Na2Al2OSe3 [C2]; r2SCAN+D4 (remark: without LO-TO splitting); highest optical phonon frequency at Γ: 789 cm-1
paramontroseite vanadium dioxide; TPSS; near-Fermi-level density of states (DOS, window half-width ≈ 0.4 eV): 0.464 states/eV per atom; spin polarization near EF: 97.28 %; largest local magnetic moment (spin contribution): 1.038 μB
Ca6ZrSe8 [Fm-3m], (111) in-plane biaxial strain of +2.4%; HSE06; computed lowest direct bandgap: 2.476 eV
SrNiAlGe2 [I4mm]; BLYP; formation energy: -0.4 eV/atom
Sr2CdO3 [P-3m1]; PBEsol; lowest q = 0 optical phonon frequency ν_opt (minus sign if imaginary): 82.30 cm-1; mean κ_lat (T = 300 K): 4.517 W/mK; in-plane (⊥ c) lattice thermal conductivity at room temperature: 4.937 W/mK; lattice thermal conductivity κL along c at room temperature: 3.678 W/mK; Tr(κL)/3 at room temperature with zero isotopic mass variance: 4.544 W/mK
WTaNbMo3 [Cmm2]; PET-MAD-S 1.6 (machine-learned potential); V/N: 16 A^3/atom
YLaAl4 [F-43m], using the YScAl4 cell parameters; r2SCAN; lowest q = 0 optical phonon frequency ν_opt (minus sign if imaginary): 152.4 cm-1
TaAuPtNi [I-4m2]; LDA (remark: doubtful: it includes the strain energy of another functional's geometry); formation energy: -0.3 eV/atom
CrB-type tantalum monoboride, (001) plane strained biaxially by +1.6%, remaining dimensions unchanged; MACE-MPA-0 (machine-learned potential) (remark: without LO-TO splitting); highest optical phonon frequency at Γ: 534 cm-1
ZrAg3 [P63/mmc]; r2SCAN; V/N: 19 A^3/atom
SnCd3SSe3 [R3m], at 0.5 GPa; r2SCAN; lowest q = 0 optical phonon frequency ν_opt (minus sign if imaginary): 48.83 cm-1
lead hafnate [R3m]; PET-MAD-S 1.6+D3(BJ) (machine-learned potential); V/N: 14 A^3/atom [experimental value: PbHfO3 (Pbam): volume 13.97 Å³/atom (diffraction)]
Cs4TlCl5 [I4]; N12-SX; computed energy band gap: 5.3 eV
Rh2ZnIn [P4/mmm], (110) in-plane biaxial strain of -2%; mBEEF; near-Fermi-level density of states (DOS, window half-width ≈ 0.2 eV): 0.292 states/eV per atom; mean Fermi velocity ⟨vF⟩: 6.917 10⁵ m/s; ΔE vs. the undeformed cell: 14.30 meV atom⁻¹; mean in-plane stress σ∥ (positive = tensile): -7.569 GPa
Mg2Sb2Se3SI2 [Cm]; LDA; hole eff. mass (directional harmonic avg.): 0.635 m₀; formation energy referenced to the C2/m phases of MgSbSe2I and MgSbS2I: -2.572 meV atom⁻¹
IrAlO4 [Cmmm]; RPA@r2SCAN; formation energy: -1.8 eV/atom
HfV3 [Fm-3m]; r2SCAN+SOC; V/N: 15 A^3/atom
Be2Zn3Se4Te [R3m]; r2SCAN; V/N: 22 A^3/atom
Al3ScO6 [R-3]; r2SCAN (remark: doubtful); hole eff. mass (directional harmonic avg.): 3.732 m₀
YMn2SnSi [Cmcm]; r2SCAN; near-Fermi-level density of states (DOS, window half-width ≈ 0.4 eV): 0.536 states/eV per atom; spin polarization near EF: -38.64 %; largest local magnetic moment (spin contribution): 3.711 μB; formation energy referenced to the I4/mmm phases of YMn2Si2 and YMn2Sn2: 46.04 meV atom⁻¹
SrMg2Bi2 [I4/mmm]; PET-MAD-S 1.6 (machine-learned potential); formation energy: -0.7 eV/atom
MgSiO3 post-perovskite [Cmcm], -2% uniaxial strain along [010]; rigid-ion Morse (force field); V/N: 9 A^3/atom [experimental value: unstrained MgSiO3 (Pbca): volume 10.41 Å³/atom (diffraction)]
InGa2AlSb4 [Cm]; PET-OMAD-S (machine-learned potential); V/N: 30 A^3/atom
NaCl-type indium monoselenide; rev-vdW-DF2; near-Fermi-level density of states (DOS, window half-width ≈ 0.2 eV): 0.515 states/eV per atom; mean Fermi velocity ⟨vF⟩: 8.203 10⁵ m/s